Q: What does AM05 give for ordered Na0.5Li0.5BiO3 [R32, No. 155]?
A: The cell volume per atom is 13 Å^3/atom.

Task: estimate the PBE result for anatase HfO2.
Answer: cell volume per atom 14 Å^3/atom
As measured, HfO2 (P21/c) has a volume of 11.53 Å³/atom (diffraction).